Crystal & Space group & Case & Theory & Remark & Result & lab value \\
\hline
hafnium tantalum vanadium carbide (Hf2TaVC4) & Cmmm & fixed Hf2TaNbC4 cell & TPSS & - & density of states within about 0.2 eV of the Fermi level 0.439 states/eV per atom & - \\
CoCu2Ba2O2S2 & I4/mmm & external pressure of 6 GPa & DFT (PBEsol) & - & density of states within about 0.2 eV of the Fermi level 0.334 states/eV per atom; spin polarisation near the Fermi level -55.42 %; largest spin moment on one atom 1.598 μB & CoCu2Ba2O2S2 (I4/mmm) at ambient pressure: ordered moment = 4.45 μB (for Co, powder neutron diffraction) \\
rock-salt gallium antimonide & - & - & HISS & - & density of states within about 0.2 eV of the Fermi level 0.475 states/eV per atom; mean Fermi velocity 12.80 10⁵ m/s & - \\
intermetallic TaRu3Al2 & P4/mmm & fixed TaRu3In2 cell & DFT-LDA & - & density of states within about 0.2 eV of the Fermi level 0.438 states/eV per atom & - \\
Sc2TiPt3 & Immm & - & DFT (PBEsol) & - & density of states within about 0.2 eV of the Fermi level 0.540 states/eV per atom; shear modulus (Hill average) 55.31 GPa; Young's modulus (Hill average) 148.6 GPa; Poisson's ratio (Hill average) 0.343; longitudinal speed of sound in a polycrystal 4.467 km/s; transverse speed of sound in a polycrystal 2.182 km/s & - \\
intermetallic RuNiCuAl2 & I4mm & uniaxial [110] strain of +2.4%, laterally clamped & HSE06 hybrid DFT & - & density of states within about 0.2 eV of the Fermi level 0.282 states/eV per atom & - \\
Sc2SeS & P63/mmc & - & DFT (PBEsol) & - & density of states within about 0.2 eV of the Fermi level 0.353 states/eV per atom; shear modulus (Hill average) 60.33 GPa; Young's modulus (Hill average) 151.1 GPa; energy relative to the R3m structure -33.22 meV/atom; Poisson's ratio (Hill average) 0.253; longitudinal speed of sound in a polycrystal 6.314 km/s & - \\
Cu3Au-type Ir3Nb & - & under uniaxial strain of +3% in the [110] direction & DFT (PBEsol) & - & density of states within about 0.2 eV of the Fermi level 0.414 states/eV per atom; mean Fermi velocity 5.945 10⁵ m/s; energy relative to the unstrained cell 21.25 meV/atom; uniaxial stress, positive in tension 14.91 GPa & - \\
Cu3Au-type Ni3Mn & - & under uniaxial strain of +2% in the [110] direction & HSE06 hybrid DFT & - & density of states within about 0.2 eV of the Fermi level 0.321 states/eV per atom; spin polarisation near the Fermi level -25.21 %; largest spin moment on one atom 3.958 μB; energy relative to the unstrained cell 2.391 meV/atom; uniaxial stress, positive in tension 3.371 GPa & unstrained Ni3Mn (Pm-3m): ordered moment = 3.2 μB (for Mn, ordered alloy) \\
SbAl2B2As5 & R3m & - & r2SCAN meta-GGA & - & density of states within about 0.2 eV of the Fermi level 0.381 states/eV per atom & - \\
V2AlO & P63/mmc & - & HSE06 hybrid DFT & - & density of states within about 0.2 eV of the Fermi level 0.426 states/eV per atom & - \\
intermetallic Ta2W3Mo2 & R-3m & - & optB88-vdW & - & density of states within about 0.2 eV of the Fermi level 0.412 states/eV per atom & - \\
aluminum boride (Al2B) & P-3m1 & fixed Al2C cell & rVV10 & - & density of states within about 0.2 eV of the Fermi level 0.361 states/eV per atom; mean Fermi velocity 8.830 10⁵ m/s & - \\
intermetallic V4CrMn & P4/mmm & - & r2SCAN+rVV10 & - & density of states within about 0.2 eV of the Fermi level 0.825 states/eV per atom & - \\
Cr2Zr2Sc4ON & I4/mmm & - & HSE06 hybrid DFT & - & density of states within about 0.2 eV of the Fermi level 0.435 states/eV per atom; spin polarisation near the Fermi level -1.36 %; largest spin moment on one atom 4.220 μB & - \\
In2YSi2 & I4/mmm & - & PBEsol+SOC & - & density of states within about 0.2 eV of the Fermi level 0.550 states/eV per atom & - \\
orthorhombic cobalt monophosphide & - & - & r2SCAN meta-GGA & - & density of states within about 0.2 eV of the Fermi level 0.499 states/eV per atom & - \\
Ni4TeS3 & Pm & under uniaxial strain of +1.5% in the [100] direction & r2SCAN+rVV10 & - & density of states within about 0.2 eV of the Fermi level 0.703 states/eV per atom; energy relative to the unstrained cell 1.131 meV/atom; uniaxial stress, positive in tension 1.299 GPa & - \\
intermetallic Mg4AgCu & I422 & - & BLYP & - & density of states within about 0.2 eV of the Fermi level 0.366 states/eV per atom & - \\
Na2SnSTe2 & P3m1 & on the lattice of Ag2SnSTe2 & r2SCAN meta-GGA & - & density of states within about 0.2 eV of the Fermi level 0.467 states/eV per atom & - \\
intermetallic RuCuAl2 & P63mc & - & DFT-LDA & doubtful & density of states within about 0.2 eV of the Fermi level 0.437 states/eV per atom & - \\
intermetallic NiAu2CuSn2 & Immm & under uniaxial strain of +1.5% in the [001] direction & r2SCAN+SOC & - & density of states within about 0.2 eV of the Fermi level 0.403 states/eV per atom & - \\
intermetallic ScAuAg2 & I4/mmm & - & rSCAN & - & density of states within about 0.2 eV of the Fermi level 0.377 states/eV per atom; mean Fermi velocity 5.764 10⁵ m/s & - \\
intermetallic RhPdZn2 & P4/mmm & - & r2SCAN meta-GGA & - & density of states within about 0.2 eV of the Fermi level 0.223 states/eV per atom; Drude plasma energy (mean over directions) 5.575 eV; Drude plasma energy (in the basal plane) 5.673 eV; Drude plasma energy (along c) 5.373 eV; resistivity times mean free path, ρλ (mean over directions) 14.68 10⁻¹⁶ Ω m²; resistivity times mean free path, ρλ (in the basal plane) 14.02 10⁻¹⁶ Ω m² & - \\